Computed values

crystal  space group  case  theory  remark  result  expt.
AuRbSe  #63  (100)-plane biaxial strain: +2.4%, cell clamped out of plane  PBEsol  without LO-TO splitting  highest optical phonon frequency at Γ 230 cm⁻¹  -
PtNiCu  P3m1  -  PBE  -  magnetic moment 0.2 μB/atom  -
cubic TaBiBa₂O₆  -  -  HSE06@PBE  -  theoretical smallest direct gap 3.861 eV  TaBiBa2O6 (R-3): band gap = 3.2 eV (film, 40 nm, optical absorption)
Bi₂MnS₄  -  nanosheet, +0.5% in-plane biaxial strain  AM05  -  magnetic moment 0.7 μB/atom  -
Mg2Mn2N  P4/mmm  +1% uniaxial strain along [100]  PBE  not the ground state  average DOS within approximately ±0.2 eV of the Fermi level 0.609 states/eV per atom; spin polarisation of the electronic states near the Fermi level -20.96 %; maximum spin magnetic moment on a single atom 3.611 μ_B  -
rhombohedral graphite (carbon)  #166  R-3m symmetry prior to optimization  rev-vdW-DF2  -  cell volume per atom 9 Å^3/atom  volume = 8.74 Å³/atom (diffraction)
SrNiV3O8  R-3m  -  PBE+U  -  cell volume per atom 14 Å^3/atom  -
CrTiTaN3  P-3m1  -  LAK  -  average DOS within approximately ±0.4 eV of the Fermi level 0.372 states/eV per atom; spin polarisation of the electronic states near the Fermi level -13.03 %; maximum spin magnetic moment on a single atom 2.491 μ_B  -
W2SSe3  -  sheet, +1.6% uniaxial strain in its plane, at right angles to a shortest lattice vector, other dimensions held  r2SCAN  doubtful  ionization energy 5.6 eV  -
Zn4P3  R-3m  -  LDA  -  lowest zone-center optical phonon frequency (negative if imaginary) 35.67 cm⁻¹  -
ZrCe₂O₆  #164  +1.6% biaxial strain parallel to (0001)  mBJ  -  theoretical smallest direct gap 1.863 eV  -
Ti₃HfO₈  #12  +1.5% uniaxial strain parallel to [001]  r2SCAN  -  theoretical smallest direct gap 2.372 eV  -
Si₂CGe  #156  -1% biaxial strain parallel to (10-10)  GFN1-xTB (tight binding)  -  average DOS within approximately ±0.2 eV of the Fermi level 0.048 states/eV per atom; ΔE vs. the undeformed cell 2.532 meV/atom; average in-plane stress (tensile positive) -2.507 GPa  -
CrHf₄N₅  #87  -2% biaxial strain parallel to (001)  MS2  doubtful: the cells may be in different spin or electronic states, so their differences needn't come from the stated change  magnetic moment 0.2 μB/atom  -
ZrZn3  Fm-3m  -  r2SCAN  without LO-TO splitting  highest optical phonon frequency at Γ 214 cm⁻¹  -
Hf₂Li₆Se₇  #15  -  SevenNet-0 (machine-learned potential)  -  enthalpy of formation -1.3 eV atom⁻¹  -
WTi  #65  (010)-plane biaxial strain: +3%, cell clamped out of plane  EAM (force field)  -  ΔE vs. the undeformed cell 39.58 meV/atom; average in-plane stress (tensile positive) 11.99 GPa  -
NaFeF₃ (sodium iron trifluoride)  #63  antiferromagnetic order between adjacent (001) planes  PBE+U  -  magnetic moment 0.0 μB/atom  -
MnCoPd2  Pmmm  +1% uniaxial strain along [001]  PBE  -  cell volume per atom 14 Å^3/atom  -
AgCo  #221  -  SevenNet-l3i5 (machine-learned potential)  -  cell volume per atom 15 Å^3/atom  -
CdSb (cadmium antimonide)  #216  -  r2SCAN  -  average DOS within approximately ±0.2 eV of the Fermi level 0.839 states/eV per atom; average Fermi velocity 5.949 10⁵ m/s  -
Ni₃Co₂Si₁₀  #166  -1.6% biaxial strain parallel to (0001)  PBEsol  -  cell volume per atom 12 Å^3/atom  -
Pd2Ge  P63/mmc  at 7.5 GPa  PET-OMat-S (machine-learned potential)  -  cell volume per atom 15 Å^3/atom  -
GeSi₂  #164  -2% biaxial strain parallel to (0001)  SevenNet-0 (machine-learned potential)  -  lowest zone-center optical phonon frequency (negative if imaginary) 86.57 cm⁻¹  -